Simulation summary

tetragonal Al<sub>3</sub>Y<sub>2</sub>N<sub>5</sub> (I4/mmm, No. 139)
functional: MACE-MPA-0 (machine-learned potential)
remark: without LO-TO splitting
highest zone-center phonon frequency: 825 cm-1

SiC (R-3m)
functional: GFN1-xTB (tight binding)
remark: without LO-TO splitting
highest zone-center phonon frequency: 835 cm-1
lab value: SiC (3C (zinc blende), F-43m): highest zone-centre phonon 797.5 cm⁻¹ (292 K, FTIR reflectance)

orthorhombic MnCrAs<sub>2</sub> (Pmc2<sub>1</sub>, No. 26)
functional: MACE-MPA-0 (machine-learned potential)
remark: without LO-TO splitting
highest zone-center phonon frequency: 246 cm-1

tetragonal TaVC<sub>2</sub> (P4/mmm, No. 123)
functional: r2SCAN
remark: without LO-TO splitting
highest zone-center phonon frequency: 687 cm-1

anatase TiO<sub>2</sub> (I4<sub>1</sub>/amd, No. 141), +2% uniaxial strain along [001]
functional: PET-OMAD-S (machine-learned potential)
remark: without LO-TO splitting
highest zone-center phonon frequency: 622 cm-1
lab value: unstrained TiO2 (anatase, I41/amd): highest zone-centre phonon 639 cm⁻¹ (powder, Raman)

CdZnTe2 (P3m1), -1.5% biaxial strain in the (0001) plane
functional: bond-order (force field)
remark: without LO-TO splitting
highest zone-center phonon frequency: 230 cm-1

monoclinic Sn<sub>6</sub>SSe<sub>2</sub>Te<sub>3</sub> (C2/m, No. 12)
functional: PET-OMat-S (machine-learned potential)
remark: without LO-TO splitting
highest zone-center phonon frequency: 134 cm-1

tetragonal Al<sub>3</sub>Co<sub>3</sub>Ni<sub>2</sub> (P4mm, No. 99)
functional: MACE-MPA-0 (machine-learned potential)
remark: without LO-TO splitting
highest zone-center phonon frequency: 360 cm-1

monoclinic Ga<sub>6</sub>PSb<sub>5</sub> (Cm, No. 8)
functional: PET-OMAD-S (machine-learned potential)
remark: without LO-TO splitting
highest zone-center phonon frequency: 322 cm-1

O3-ScNaO<sub>2</sub>, +1.2% uniaxial strain along [0001]
functional: PBE
remark: without LO-TO splitting
highest zone-center phonon frequency: 514 cm-1

cubic perovskite CdKF<sub>3</sub>
functional: PBE
remark: without LO-TO splitting
highest zone-center phonon frequency: 405 cm-1

orthorhombic AuLiS<sub>2</sub> (Pnnm, No. 58)
functional: PBEsol
remark: without LO-TO splitting
highest zone-center phonon frequency: 327 cm-1

NiSi2 (Fm-3m), +1.5% biaxial strain in the (001) plane
functional: MACE-MPA-0 (machine-learned potential)
remark: without LO-TO splitting
highest zone-center phonon frequency: 282 cm-1

hcp Ni (P63/mmc), -2.4% biaxial strain in the (11-20) plane, other dimensions held
functional: CHGNet 0.3.0 (machine-learned potential)
remark: without LO-TO splitting
highest zone-center phonon frequency: 325 cm-1

vacancy-ordered double perovskite PbCs<sub>2</sub>Cl<sub>6</sub> (Fm-3m, No. 225), at 3 GPa
functional: PBE
remark: without LO-TO splitting
highest zone-center phonon frequency: 270 cm-1

trigonal SnGe<sub>3</sub>Si<sub>8</sub> (P3m1, No. 156)
functional: GFN1-xTB (tight binding)
remark: without LO-TO splitting
highest zone-center phonon frequency: 461 cm-1